crystal & space group & case & theory & result & measured \\
\hline
SrCuBi & P63/mmc & - & SCAN & V/N 27.3 A^3/atom & - \\
Pb4 Se1 Sn1 Te4 & C2/m & under uniaxial strain of +2% in the [001] direction & SG4 & strain energy 1.573 meV/atom; stress along the uniaxial loading direction (positive for tension) 0.815 GPa & - \\
Mg3CdS3Se & Cm & - & DFT (PBEsol) & v$_{L}$ (polycrystal) 4.985 km s⁻¹; aggregate shear-wave velocity V$_{S}$ 2.309 km s⁻¹; elastic Debye temperature θ$_{D}$ 268.7 K & - \\
CoFeO3 & R3c & on the lattice of TiFeO3 & DFT (r2SCAN) & maximum site-projected spin moment 3.904 μ_B & - \\
Fe2CuAl3 & P4/mmm & -0.75% uniaxial strain along [110] & DFT (r2SCAN) & V/N 11.9 A^3/atom & - \\
chalcopyrite copper indium ditelluride & - & (110) in-plane biaxial strain of -1% & revM06 & calculated minimum direct band gap 2.513 eV & unstrained CuInTe2 (I-42d): band gap 0.96 eV \\
LaZr2N3 & I4/mmm & - & DFT (PBEsol) & incompressibility 197 GPa & - \\
Ru2 Ti1 & P-6m2 & same cell size and shape as MoRu$_{2}$ & WC & density of states N(E) averaged over approximately E$_{F}$ ± 0.2 eV 1.111 states/eV per atom & - \\
caesium hexafluoroosmate(V) & R-3m & - & B1WC & maximum site-projected spin moment 2.269 μ_B & - \\
Ag2 Au1 In1 & P4/mmm & - & vdW-DF & density of states N(E) averaged over approximately E$_{F}$ ± 0.2 eV 0.282 states/eV per atom; Fermi velocity averaged over the Fermi surface 12.10 10⁵ m/s & - \\
Sr4SnTe5 & I4/mmm & - & hybrid DFT (HSE06) & calculated minimum direct band gap 1.214 eV & - \\
In1 N4 Sc2 Y1 & C2/m & - & GLLB-SC & calculated bandgap 2.59 eV & - \\
A15 elemental iron & Pm-3n & - & hybrid DFT (HSE06) & net spin moment 2.97 Bohr magnetons per atom & Fe (Im-3m): saturation moment per atom 2.22 μB (ground state) \\
Ag1 F2 Na1 & P2$_{1}$/m & - & PET-MAD-S 1.6 (machine-learned potential) & polycrystalline shear modulus in the Voigt-Reuss-Hill approximation 19.30 GPa; Young's modulus (Voigt–Reuss–Hill average) 52.55 GPa; ν (Hill average) 0.361; v$_{L}$ (polycrystal) 4.110 km s⁻¹; aggregate shear-wave velocity V$_{S}$ 1.914 km s⁻¹; elastic Debye temperature θ$_{D}$ 270.8 K & - \\
zircon scandium orthovanadate & - & at 4 GPa & DFT (r2SCAN) & V/N 11.5 A^3/atom & ScVO4 (I41/amd) at ambient pressure: volume 11.79 Å³/atom (296 K, diffraction) \\
beta-cristobalite SiO2 & I-42d & - & G0W0+BSE & binding energy E$_{bind}$ of the lowest momentum-direct exciton 1.393 eV; n(589 nm) with excitonic effects 1.502 & SiO2 (amorphous, fused quartz): refractive index 1.46 (visible); SiO2 (α-quartz, P3121): exciton binding energy 0.6 eV (single crystal, approximate, absorption edge minus first exciton peak) \\